Computed values

Formula  Symmetry  Functional  Remark  Result  experiment
Li2ZnCdP2  P-4m2  WC  -  polycrystalline shear modulus in the Voigt-Reuss-Hill approximation 44.86 GPa; VRH-averaged elastic modulus E 109.1 GPa; single-crystal elastic constant C11 122.3 GPa; single-crystal elastic constant C12 29.19 GPa  -
In6P2SbAs3  Pm  SevenNet-l3i5 (machine-learned potential)  -  polycrystalline shear modulus in the Voigt-Reuss-Hill approximation 22.99 GPa; VRH-averaged elastic modulus E 59.33 GPa; maximum zone-centre vibrational frequency of the computational cell 305.0 cm⁻¹; excess enthalpy over a mechanical mixture of Pmm2 In3PAs2 and Pmm2 In3PSb2 3.690 meV per atom; Poisson's ratio (Hill) 0.290; empirically estimated Vickers hardness 3.472 GPa  -
Al6Co2Ni  P-31m  PET-OMat-S (machine-learned potential)  -  polycrystalline shear modulus in the Voigt-Reuss-Hill approximation 47.73 GPa; VRH-averaged elastic modulus E 125.8 GPa; maximum zone-centre vibrational frequency of the computational cell 345.4 cm⁻¹; excess enthalpy over a mechanical mixture of P-3m1 Al2Ni and P-3m1 Al2Co 7.825 meV per atom; Poisson's ratio (Hill) 0.318; polycrystalline P-wave velocity 6.260 km s⁻¹  -
YInScAlO6  R3  MACE-MPA-0 (machine-learned potential)  -  polycrystalline shear modulus in the Voigt-Reuss-Hill approximation 76.59 GPa; VRH-averaged elastic modulus E 197.4 GPa; single-crystal elastic constant C11 300.8 GPa; single-crystal elastic constant C12 142.3 GPa; single-crystal elastic constant C13 85.36 GPa; single-crystal elastic constant C33 211.8 GPa  -
Si3Ge3N8  C2  MACE-MPA-0 (machine-learned potential)  -  polycrystalline shear modulus in the Voigt-Reuss-Hill approximation 116.8 GPa; VRH-averaged elastic modulus E 295.6 GPa; maximum zone-centre vibrational frequency of the computational cell 890.0 cm⁻¹; excess enthalpy over a mechanical mixture of I-43d Ge3N4 and I-43d Si3N4 13.67 meV per atom  -
Ti3Cr2MoN6  P-6  PET-OMat-S (machine-learned potential)  -  polycrystalline shear modulus in the Voigt-Reuss-Hill approximation 119.3 GPa; VRH-averaged elastic modulus E 308.5 GPa; single-crystal elastic constant C11 400.9 GPa; single-crystal elastic constant C12 214.9 GPa; single-crystal elastic constant C13 115.7 GPa; single-crystal elastic constant C33 537.4 GPa  -
antiperovskite Ca3NBi  Pm-3m  GGA-PBE  -  polycrystalline shear modulus in the Voigt-Reuss-Hill approximation 46.99 GPa; VRH-averaged elastic modulus E 109.4 GPa; single-crystal elastic constant C11 112.7 GPa; single-crystal elastic constant C12 25.10 GPa; single-crystal elastic constant C44 49.27 GPa; Poisson's ratio (Hill) 0.164  -
Cs2NbSbO6  Fm-3m  MACE-MPA-0 (machine-learned potential)  -  polycrystalline shear modulus in the Voigt-Reuss-Hill approximation 94.08 GPa; VRH-averaged elastic modulus E 228.7 GPa; maximum zone-centre vibrational frequency of the computational cell 631.0 cm⁻¹; Poisson's ratio (Hill) 0.216; polycrystalline P-wave velocity 6.276 km s⁻¹; transverse acoustic velocity vT in polycrystalline form 3.779 km s⁻¹  -
In6SbAs2P3  P31m  GFN1-xTB (tight binding)  -  polycrystalline shear modulus in the Voigt-Reuss-Hill approximation 17.59 GPa; VRH-averaged elastic modulus E 48.00 GPa; maximum zone-centre vibrational frequency of the computational cell 326.5 cm⁻¹; Poisson's ratio (Hill) 0.365; empirically estimated Vickers hardness 2.656 GPa; polycrystalline P-wave velocity 3.989 km s⁻¹  -
Co4Pt3Cu5  Pmm2  PET-OMat-S (machine-learned potential)  -  polycrystalline shear modulus in the Voigt-Reuss-Hill approximation 56.79 GPa; VRH-averaged elastic modulus E 153.8 GPa; maximum zone-centre vibrational frequency of the computational cell 253.2 cm⁻¹; Poisson's ratio (Hill) 0.354; polycrystalline P-wave velocity 4.505 km s⁻¹; transverse acoustic velocity vT in polycrystalline form 2.142 km s⁻¹  -
Cd2Hg3Zn3S8  P3m1  MACE-MPA-0 (machine-learned potential)  -  polycrystalline shear modulus in the Voigt-Reuss-Hill approximation 18.52 GPa; VRH-averaged elastic modulus E 49.88 GPa; single-crystal elastic constant C11 76.16 GPa; single-crystal elastic constant C12 42.58 GPa; single-crystal elastic constant C13 36.84 GPa; single-crystal elastic constant C33 104.9 GPa  -
TiPtSi2  Pmn2_1  PET-MAD-S 1.6 (machine-learned potential)  -  polycrystalline shear modulus in the Voigt-Reuss-Hill approximation 57.18 GPa; VRH-averaged elastic modulus E 153.1 GPa  -
K3ZnHg2Sb3  R32  PET-OMat-S (machine-learned potential)  -  polycrystalline shear modulus in the Voigt-Reuss-Hill approximation 12.57 GPa; VRH-averaged elastic modulus E 31.46 GPa; maximum zone-centre vibrational frequency of the computational cell 184.6 cm⁻¹; excess enthalpy over a mechanical mixture of P-6m2 KHgSb and P-6m2 KZnSb 2.740 meV per atom; Poisson's ratio (Hill) 0.251; polycrystalline P-wave velocity 2.766 km s⁻¹  -
HfTa2Nb3N6  Cm  SevenNet-0 (machine-learned potential)  -  polycrystalline shear modulus in the Voigt-Reuss-Hill approximation 112.6 GPa; VRH-averaged elastic modulus E 300.9 GPa; maximum zone-centre vibrational frequency of the computational cell 628.1 cm⁻¹  -
CdZnSn2O6  R3  MACE-MPA-0 (machine-learned potential)  -  polycrystalline shear modulus in the Voigt-Reuss-Hill approximation 35.57 GPa; VRH-averaged elastic modulus E 97.73 GPa; single-crystal elastic constant C11 248.1 GPa; single-crystal elastic constant C12 124.5 GPa; single-crystal elastic constant C13 74.91 GPa; single-crystal elastic constant C33 162.1 GPa  -
Li4Mg3Cd  R-3m  PET-MAD-S 1.6 (machine-learned potential)  -  polycrystalline shear modulus in the Voigt-Reuss-Hill approximation 14.03 GPa; VRH-averaged elastic modulus E 36.25 GPa; single-crystal elastic constant C11 60.04 GPa; single-crystal elastic constant C12 17.10 GPa; single-crystal elastic constant C13 9.60 GPa; single-crystal elastic constant C33 68.39 GPa  -
Lu2Sc2AsP3  I4/mmm  PET-MAD-S 1.6 (machine-learned potential)  -  polycrystalline shear modulus in the Voigt-Reuss-Hill approximation 68.95 GPa; VRH-averaged elastic modulus E 166.1 GPa; maximum zone-centre vibrational frequency of the computational cell 315.8 cm⁻¹; excess enthalpy over a mechanical mixture of P4/mmm LuScP2 and P4/mmm LuScAs2 -2.502 meV per atom  -
HfScW2VMo  Cm  PET-MAD-S 1.6 (machine-learned potential)  -  polycrystalline shear modulus in the Voigt-Reuss-Hill approximation 71.44 GPa; VRH-averaged elastic modulus E 186.8 GPa; maximum zone-centre vibrational frequency of the computational cell 311.5 cm⁻¹; excess enthalpy over a mechanical mixture of Imm2 HfScW2Mo2 and Imm2 HfScW2V2 -18.96 meV per atom; Poisson's ratio (Hill) 0.307; polycrystalline P-wave velocity 4.725 km s⁻¹  -
Mo3Re  P4/mmm  SevenNet-l3i5 (machine-learned potential)  -  polycrystalline shear modulus in the Voigt-Reuss-Hill approximation 77.33 GPa; VRH-averaged elastic modulus E 213.5 GPa; single-crystal elastic constant C11 412.9 GPa; single-crystal elastic constant C12 222.3 GPa; single-crystal elastic constant C13 258.3 GPa; single-crystal elastic constant C33 373.6 GPa  -
In3Ga2P3As2  Imm2  GGA-PBEsol  -  polycrystalline shear modulus in the Voigt-Reuss-Hill approximation 35.07 GPa; VRH-averaged elastic modulus E 89.67 GPa  -
CuAu-ordered InGaSb2  -  PBE+D3(BJ)  doubtful: the k-mesh, or the interpolation on it, may be too coarse  polycrystalline shear modulus in the Voigt-Reuss-Hill approximation 18.91 GPa; VRH-averaged elastic modulus E 49.75 GPa; Poisson's ratio (Hill) 0.315; polycrystalline P-wave velocity 3.574 km s⁻¹; transverse acoustic velocity vT in polycrystalline form 1.857 km s⁻¹; θD from elastic constants 194.1 K  -
SnSiGe4C6  Cm  PET-OMAD-S (machine-learned potential)  -  polycrystalline shear modulus in the Voigt-Reuss-Hill approximation 128.6 GPa; VRH-averaged elastic modulus E 309.0 GPa; maximum zone-centre vibrational frequency of the computational cell 778.8 cm⁻¹; excess enthalpy over a mechanical mixture of Cm SnSi5C6 and Cm SnGe5C6 12.48 meV per atom; Poisson's ratio (Hill) 0.201; empirically estimated Vickers hardness 19.42 GPa  -
InGa2AlAs4  Cm  PET-OMAD-S (machine-learned potential)  -  polycrystalline shear modulus in the Voigt-Reuss-Hill approximation 32.05 GPa; VRH-averaged elastic modulus E 81.75 GPa; Poisson's ratio (Hill) 0.276; empirically estimated Vickers hardness 4.839 GPa; polycrystalline P-wave velocity 4.546 km s⁻¹; transverse acoustic velocity vT in polycrystalline form 2.531 km s⁻¹  -
Pt6CoPdSi8  Pm  SevenNet-0 (machine-learned potential)  -  polycrystalline shear modulus in the Voigt-Reuss-Hill approximation 32.39 GPa; VRH-averaged elastic modulus E 91.08 GPa; maximum zone-centre vibrational frequency of the computational cell 356.5 cm⁻¹; excess enthalpy over a mechanical mixture of P21/m Pt3PdSi4 and P21/m Pt3CoSi4 1.471 meV per atom; Poisson's ratio (Hill) 0.406; polycrystalline P-wave velocity 4.334 km s⁻¹  -
rock-salt NaBr  Fm-3m  TPSS  -  polycrystalline shear modulus in the Voigt-Reuss-Hill approximation 11.25 GPa; VRH-averaged elastic modulus E 27.95 GPa; single-crystal elastic constant C11 37.74 GPa; single-crystal elastic constant C12 8.21 GPa; single-crystal elastic constant C44 9.37 GPa; Poisson's ratio (Hill) 0.242  shear modulus 11.71 GPa (rock salt, 300 K, Hill average of single-crystal elastic constants, ultrasonic pulse), Young's modulus 29 GPa, C11 48 GPa (4.2 K), C12 10.01 GPa (cubic, single crystal, 300 K), C44 9.7 GPa (rock-salt, single crystal, 293 K), Poisson's ratio 0.26 (cubic, polycrystal, 293 K)
ZrSnS2Se2  Pm  rev-vdW-DF2  -  polycrystalline shear modulus in the Voigt-Reuss-Hill approximation 16.23 GPa; VRH-averaged elastic modulus E 41.43 GPa; Poisson's ratio (Hill) 0.277  -
Cd3Al2SnO8  Cm  MACE-MPA-0 (machine-learned potential)  -  polycrystalline shear modulus in the Voigt-Reuss-Hill approximation 40.66 GPa; VRH-averaged elastic modulus E 111.3 GPa; maximum zone-centre vibrational frequency of the computational cell 648.6 cm⁻¹; Poisson's ratio (Hill) 0.369; polycrystalline P-wave velocity 5.738 km s⁻¹; transverse acoustic velocity vT in polycrystalline form 2.616 km s⁻¹  -
Li18Si7Ge  P3m1  PET-OMat-S (machine-learned potential)  -  polycrystalline shear modulus in the Voigt-Reuss-Hill approximation 29.02 GPa; VRH-averaged elastic modulus E 69.52 GPa; maximum zone-centre vibrational frequency of the computational cell 484.8 cm⁻¹; excess enthalpy over a mechanical mixture of P63/mmc Li9Ge4 and P63/mmc Li9Si4 1.007 meV per atom; Poisson's ratio (Hill) 0.198; polycrystalline P-wave velocity 6.767 km s⁻¹  -
Si7Ge  P-43m  Tersoff (force field)  -  polycrystalline shear modulus in the Voigt-Reuss-Hill approximation 53.00 GPa; VRH-averaged elastic modulus E 134.0 GPa; ΔE_mix vs. Fd-3m Si and Fd-3m Ge 3.062 meV per atom; Poisson's ratio (Hill) 0.264; empirically estimated Vickers hardness 8.002 GPa; polycrystalline P-wave velocity 7.760 km s⁻¹  -
CoCu  C2/m  PET-OMat-S (machine-learned potential)  -  polycrystalline shear modulus in the Voigt-Reuss-Hill approximation 65.56 GPa; VRH-averaged elastic modulus E 174.1 GPa; Poisson's ratio (Hill) 0.328; polycrystalline P-wave velocity 5.338 km s⁻¹; transverse acoustic velocity vT in polycrystalline form 2.703 km s⁻¹; θD from elastic constants 401.6 K  -
BaAg2GeSe4  I222  GGA-PBEsol  -  polycrystalline shear modulus in the Voigt-Reuss-Hill approximation 14.34 GPa; VRH-averaged elastic modulus E 38.32 GPa; Poisson's ratio (Hill) 0.337; polycrystalline P-wave velocity 3.126 km s⁻¹; transverse acoustic velocity vT in polycrystalline form 1.552 km s⁻¹; θD from elastic constants 175.3 K  -
HfTiN2  P-6m2  SevenNet-0 (machine-learned potential)  -  polycrystalline shear modulus in the Voigt-Reuss-Hill approximation 120.1 GPa; VRH-averaged elastic modulus E 315.1 GPa; single-crystal elastic constant C11 417.1 GPa; single-crystal elastic constant C12 197.1 GPa; single-crystal elastic constant C13 186.4 GPa; single-crystal elastic constant C33 549.7 GPa  -